Calculated properties

crystal	symmetry	measured	theory	remark	atomic volume [Å3/atom]
Mn$_4$Nb$_2$O$_9$	P$\bar{3}$c1	volume = 11.74 Å³/atom (diffraction)	B3LYP	-	11.9
L12 Rh$_3$Sc	-	volume = 14.83 Å³/atom (diffraction)	vdW-DF2	-	16.4
CRe$_2$	P6$_3$/mmc	-	PBEsol	-	11.4
half-Heusler NiSnTi	-	volume = 17.47 Å³/atom (diffraction)	rVV10	-	17.8
KBH4	P42/nmc	volume = 12.01 Å³/atom (diffraction)	RPBE	-	14.0
Na2Zn3(SeO3)4	C2/c	volume = 14.16 Å³/atom (293 K, diffraction)	vdW-DF3-opt2	-	14.1
δ′-LiAl3	Pm-3m	-	r2SCAN	-	16.0
hexagonal CrH	-	-	LDA	-	6.4
Cu2CdSiS4	Pmn21	volume = 19.24 Å³/atom (diffraction)	r2SCANh	-	19.1
hcp Dy	P63/mmc	volume = 31.53 Å³/atom (49 K, diffraction)	r2SCAN+D3	-	31.5
bcc Mo	-	volume = 15.58 Å³/atom (diffraction)	LDA	-	15.1
rock-salt LaN	Fm$\bar{3}$m	volume = 18.30 Å³/atom (diffraction)	PBE+D3	-	18.3
Ag$_2$GeIn$_2$Se$_6$	Cc	volume = 25.76 Å³/atom (diffraction)	LDA	-	24.5
C15 Cu$_2$Mg	-	volume = 14.42 Å³/atom (diffraction)	HSE06+D3	-	13.7
Cs$_2$Ge$_3$S$_8$Zn	P2$_1$/c	volume = 27.55 Å³/atom (293 K, diffraction)	revPBE	it relaxed far from the starting structure	33.9
CdCeCsSe$_3$	Cmcm	volume = 32.91 Å³/atom (153 K, diffraction)	HSEsol	-	32.8
chalcopyrite AgGaS$_2$	-	volume = 21.15 Å³/atom (diffraction)	PBEsol	-	21.0
Zn4Si2O7(OH)2·H2O	Imm2	volume = 11.46 Å³/atom (70 K, diffraction)	r2SCAN	-	11.5
spessartine garnet Al$_2$Mn$_3$O$_{12}$Si$_3$	-	volume = 9.78 Å³/atom (205 K, diffraction)	vdW-DF3-opt2	-	9.9
Ni3S2	R32	volume = 13.50 Å³/atom (diffraction)	LDA	-	12.5
211 MAX phase AlCTi$_2$	-	-	rVV10	-	14.1
rock-salt INa	-	volume = 33.90 Å³/atom (diffraction)	r2SCAN	-	33.9
Nowotny–Juza LiNZn	-	volume = 9.67 Å³/atom (diffraction)	RPBE	-	10.3
MnO$_4$Pb$_2$	P$\bar{4}$2$_1$c	volume = 14.98 Å³/atom (diffraction)	revPBE+D3	-	15.2